Calculated properties

crystal; symmetry; observed; theory; result
Bi4Si3O12; I-43m; -; r²SCAN; formation energy -2.02 eV per atom
Zr5Pt3B; P63/mcm, #193; -; r²SCAN; "density 10.74 g/cm³; energy above competing phases 66 meV/atom; cohesive energy 6.67 eV/atom; states at Fermi level 0.84 per eV per atom"
Hg4MnTe5; I-4, #82; -; r2SCAN+rVV10; volume 33.9 Å³ per atom
CuP2O6 (copper(II) metaphosphate); C2, #5; -; r²SCAN; formation energy -1.94 eV per atom
Eu3(PO4)2 (europium(II) phosphate); R-3m, #166; -; r²SCAN; net magnetic moment 1.62 μB per atom
Rb2LiAsO4; Cmc21, #36; -; DD-r2SCANH with spin-orbit coupling; calculated band gap 8.08 eV
NaCoSbO4; Imma, #74; -; r2SCAN+U; "largest atomic moment 2.52 μB; magnetisation 0.00 T; lead of parallel spins over the best other order -8 meV per magnetic atom"
ScSn2F7; Cmcm, #63; -; r2SCAN+rVV10; formation energy -3.11 eV per atom
Mn4PN5; C222, #21; -; r²SCAN; formation energy -0.60 eV per atom
NbNi4Be2Si2; I4/mmm; -; r²SCAN; "density 6.77 g/cm³; energy above competing phases 81 meV/atom; cohesive energy 5.17 eV/atom; states at Fermi level 0.36 per eV per atom"
TlSe-type thallium indium disulfide; I4/mcm, #140; TlInS2 (P63/mmc): volume = 23.43 Å³/atom (diffraction); HSE06; volume 26.5 Å³ per atom
cubic perovskite cesium europium chloride; -; -; PBEsol; energy to lift an f electron into the empty bands, in the Hubbard-I limit 2.8 eV
Ba2Cu2Te2Se; R-3m; -; PBE; net magnetic moment 0.00 μB per atom
Ni6Ge2Si; P-62m; -; PBE; bulk modulus 154 GPa
stannite-type Cu2FeGeS4; -; ordered moment = 3.5 μB (for Fe, 4.2 K, powder neutron diffraction); PBE; "largest atomic moment 2.97 μB; magnetisation 0.00 T; lead of parallel spins over the best other order -30 meV per magnetic atom"
half-Heusler VRuSb; F-43m, #216; -; PBE; net magnetic moment 0.00 μB per atom
CaFe2O4 (calcium ferrite); Cmmm, #65; -; r2SCAN+U; net magnetic moment 0.00 μB per atom
Li2MgSnS4; Pc, #7; -; HSE06 with spin-orbit coupling; calculated band gap 3.64 eV
layered LiRhO2; R-3m; -; r²SCAN; "density 6.27 g/cm³; energy above competing phases -15 meV/atom; cohesive energy 4.60 eV/atom"
MgSO3 (magnesium sulfite); R-3, #148; -; vdW-DF3-opt2; exfoliation energy 13.5 meV/Å²
KI3 (potassium triiodide); Pnma, #62; -; r2SCAN+rVV10; volume 40.6 Å³ per atom
MnHfF8; C2/c, #15; -; r2SCAN+rVV10; "shear modulus 47 GPa; Young's modulus 120 GPa"
brown-phase BaLa2CuO5; -; -; PBE; volume 15.5 Å³ per atom
RaPt; P63/mmc, #194; -; r²SCAN; formation energy -0.76 eV per atom